Computed values

CrSBr (Pmmn, no. 59) by LDA => highest spin magnetic moment among all atomic sites 3.139 Bohr magnetons; vs experiment: ordered moment 3.09 μB (orthorhombic FeOCl-type, for Cr, 1.8 K, neutron powder diffraction)
Zr3GeO8 (I-42m, no. 121) by LDA => formation energy -3.4 eV atom⁻¹
Zr2CSi (Pmc21, no. 26) by PET-OMat-S (machine-learned potential) => volume per atom 15 Å3/atom
(110)-oriented NaC surface (I41/acd, no. 142), 7.2 Å film by PBE+D4 (remark: doubtful: it includes the strain energy of another functional's geometry) => surface energy σ 0.5 J/m2
ordered Sn0.5Ge0.5O2 (P-421m, no. 113), Bi_Sn defect, 1 in 4 by WC (remark: doubtful: it includes the strain energy of another functional's geometry) => substitutional energy 3.0 eV
InPdAu2 (P4/mmm, no. 123) by PBE => theoretical energy band gap 0.0 eV
Ga2InSb3 (P3m1, no. 156), As_Sb defect (next to 3 Ga and 1 In), 1 in 12 by PET-MAD-S 1.6 (machine-learned potential) => substitutional energy -0.1 eV
ScCu3In2O6 (C2/m), (010) surface, 4.9 Å film by LDA (remark: doubtful: it includes the strain energy of another functional's geometry) => surface energy σ 1.2 J/m2
Ti2ZrHfO8 (I-4m2, no. 119), Hf_Ti^0 defect (site 2 of 2), 36-atom cell by HSE06 => theoretical width of the largest electronic gap close to EF 5.314 eV, theoretical occupied-unoccupied gap 5.314 eV
Al3Cu2, film, in (0001) orientation,, about 10 Å thick, with Sn for the outermost Al by PBEsol => WF 4.2 eV
(10-10)-oriented Al5GaN6 surface (P31m, no. 157), 4.7 Å film by WC => electron affinity χ 3.4 eV
(001)-oriented NiPtV surface (C2/c, no. 15), 10.7 Å film by PBEsol => WF 5.1 eV
wurtzite InN (P63mc, no. 186) by PBEsol => volume per atom 15 Å3/atom; vs experiment: volume 15.39 Å³/atom (diffraction)
Pt3TeSSe4 (Cm) by rev-vdW-DF2 => DOS within ~0.4 eV of EF 0.278 states/eV per atom
VTaN2 (P3m1, no. 156) by vdW-DF-cx => DOS within ~0.4 eV of EF 0.499 states/eV per atom
wurtzite MgTe (P63mc), (11-20) surface, 20.5 Å film by r²SCAN (remark: doubtful: it includes the strain energy of another functional's geometry) => surface energy σ 0.4 J/m2
ordered ZnSe0.5S0.5 (P-4m2, no. 115) by r²SCAN => mixing energy relative to ZnSe and ZnS in the F-43m structure 9.489 meV atom⁻¹
(11-20)-oriented ordered Ta0.5Nb0.5N surface (P-6m2, no. 187), 8.8 Å film by PBE => DOS within ~0.2 eV of EF 0.533 states/eV per atom
vacancy-ordered double perovskite Rb2WCl6 (Fm-3m) by PBEsol => volume per atom 26 Å3/atom; vs experiment: volume 27.42 Å³/atom (293 K, diffraction)
SnO (Pmn21, no. 31), ultrathin sheet, 4 layers by PBE+D3(BJ) => electron effective mass m* 0.30 m_e
SnPb2S2Te (P3m1, no. 156), S_Sn^0 defect, 24-atom cell, from the pure elements by MACE-MPA-0 (machine-learned potential) => formation energy 1.9 eV
ordered K0.5Na1.5Ga3 (I4mm, no. 107) by LDA => crystal density 3.821 g/cc, mean NN distance 2.723 angstrom, unit cell dimension a 5.864 angstrom, cell length c 13.30 angstrom, average K nearest-neighbor distance 3.027 angstrom, average Na nearest-neighbor distance 3.118 angstrom
Bi2Sb2As2Se2Te7, ultrathin sheet by PBE (remark: doubtful) => ionization potential 5.0 eV
W2TaTi (Cmm2, no. 35) by SevenNet-0 (machine-learned potential) => bulk modulus 202 GPa
(11-20)-oriented ordered Cd0.5Hg0.5Se surface (P3m1, no. 156), 8.7 Å film by PW91 => ionization potential 5.6 eV
(11-20)-oriented CrTiCN surface (R3m, no. 160), 8.9 Å film by PBEsol (remark: not the ground state) => net magnetic moment μ 0.1 μB per atom
orthorhombic BaBr2 by PBEsol => volume per atom 33 Å3/atom; vs experiment: volume 33.90 Å³/atom (diffraction)
GaSbTe3, sheet by PBEsol => unit cell dimension a 4.092 angstrom, mean NN distance 2.874 angstrom, z_max − z_min of the atomic positions 6.992 angstrom, average distance between Ga and its 6 nearest neighbours 2.865 angstrom
B2 NiAl (Pm-3m), neutral Ni vacancy, 32-atom cell, Al-rich by PET-MAD-S 1.6 (machine-learned potential) => formation energy -0.4 eV
WNbSe4 (P-6m2, no. 187), Vac_W^0 defect, 24-atom cell by GFN1-xTB (tight binding) (remark: doubtful: it relaxed to a cell whose proportions differ from the given one's by over 8%) => DOS within ~0.4 eV of EF 0.899 states/eV per atom
(001)-oriented α-cristobalite SiO2 surface (P41212, no. 92), 12.4 Å film by HSE06 => theoretical lowest direct bandgap 5.431 eV; vs experiment: bulk SiO2 (P42/mnm): optical gap 8.75 eV (single crystal, 290 K, optical absorption threshold)
Pb3S2Se (I4/mmm), neutral Pb vacancy (next to 2 S and 4 Se), 30-atom cell by PBEsol => average outward displacement of the defect's nearest neighbors 0.066 angstrom, maximum host-atom displacement 0.088 angstrom